Simulation summary

Pd2S3Cl (C2/m) was studied in hybrid DFT (HSE06), where its calculated smallest direct gap equals 1.53 eV.

Within hybrid DFT (HSE06), KCuCl<sub>3</sub> (potassium copper chloride) (Cmcm) is found to have a calculated smallest direct gap of 2.54 eV.

Within DFT (r2SCAN), LiCaN (lithium calcium nitride) (P-62m) is found to have a calculated smallest direct gap of 2.75 eV.

HfZr2Se4S2 (P3m1) was studied in hybrid DFT (HSE06), where its calculated smallest direct gap equals 1.65 eV.

NaTlS<sub>2</sub> (sodium thallium sulfide) (R-3m) was studied in hybrid DFT (HSE06), where its calculated smallest direct gap equals 1.72 eV.

Within HSEsol, SrCN<sub>2</sub> (I4/mcm) is found to have a calculated smallest direct gap of 4.38 eV, a ρ of 3.92 g cm⁻³ and an E<sub>hull</sub> (compound itself excluded from the hull) of 36 meV/atom.

Within DFT (r2SCAN), RhO(OH) (P2<sub>1</sub>/c) is found to have a calculated smallest direct gap of 1.64 eV.

Within hybrid DFT (HSE06), Cs<sub>2</sub>MgHgF<sub>6</sub> (cesium magnesium mercury fluoride) (Fm-3m) is found to have a calculated smallest direct gap of 5.09 eV.

FrFeF<sub>3</sub> (francium iron fluoride) (Ama2) was studied in r²SCAN+U, where its calculated smallest direct gap equals 3.38 eV.

Within hybrid DFT (HSE06), the K-Au-Bi compound K<sub>3</sub>Au<sub>3</sub>Bi<sub>2</sub> (P6<sub>3</sub>mc) is found to have a calculated smallest direct gap of 1.63 eV.

Within DFT (PBE), Y<sub>2</sub>ScAlO<sub>6</sub> (yttrium scandium aluminum oxide) (P2<sub>1</sub>/c) is found to have a calculated smallest direct gap of 4.67 eV.

MnO(OH)<sub>2</sub> (Cm) was studied in r²SCAN+U+rVV10, where its calculated smallest direct gap equals 2.44 eV.

KGdTe<sub>4</sub> (potassium gadolinium telluride) (P4/nbm) was studied in DFT (r2SCAN), where its calculated smallest direct gap equals 0.66 eV.

Na<sub>2</sub>LiSb (sodium lithium antimonide) (F-43m) was studied in hybrid DFT (HSE06), where its calculated smallest direct gap equals 1.63 eV, its ρ equals 3.16 g cm⁻³ and its E<sub>hull</sub> (compound itself excluded from the hull) equals 41 meV/atom.

Within DFT (PBE), AcOI (P4/nmm) is found to have a calculated smallest direct gap of 4.01 eV.

LiBaBi (P63/mmc) was studied in hybrid DFT (HSE06), where its calculated smallest direct gap equals 1.13 eV.

KLiGa<sub>2</sub>H<sub>8</sub> (potassium lithium gallium hydride) (R-3) was studied in hybrid DFT (HSE06), where its calculated smallest direct gap equals 6.41 eV.

Within DFT (r2SCAN), β-SnSe (Cmcm) is found to have a calculated smallest direct gap of 0.70 eV. Experiment gives SnSe (orthorhombic (GeS-type, Pnma)) a smallest direct gap of 1.07 eV (single crystal, 20 K, photoreflectance).

Within hybrid DFT (HSE06), Nd<sub>2</sub>O<sub>2</sub>S (P-3m1) (remark: 4f levels left out) is found to have a calculated smallest direct gap of 4.49 eV.

Within hybrid DFT (HSE06), BaIn<sub>2</sub>O<sub>2</sub>S<sub>2</sub> (P-6m2) is found to have a calculated smallest direct gap of 3.18 eV.

AgInP<sub>2</sub>Se<sub>6</sub> (P-31c) was studied in hybrid DFT (HSE06), where its calculated smallest direct gap equals 1.65 eV.

Within hybrid DFT (HSE06), Na<sub>2</sub>Li<sub>3</sub>B<sub>5</sub>O<sub>10</sub> (P2<sub>1</sub>/c) is found to have a calculated smallest direct gap of 7.16 eV.

MoO3 (Pm) was studied in hybrid DFT (HSE06), where its calculated smallest direct gap equals 2.04 eV. In the lab, MoO3 (orthorhombic alpha-MoO3, Pnma) shows a smallest direct gap of 3.2 eV (nanostructure, diffuse reflectance spectroscopy).

Rb<sub>2</sub>KInF<sub>6</sub> (rubidium potassium indium fluoride) (I4/m) was studied in hybrid DFT (HSE06), where its calculated smallest direct gap equals 7.71 eV, its ρ equals 3.79 g cm⁻³ and its E<sub>hull</sub> (compound itself excluded from the hull) equals -6 meV/atom.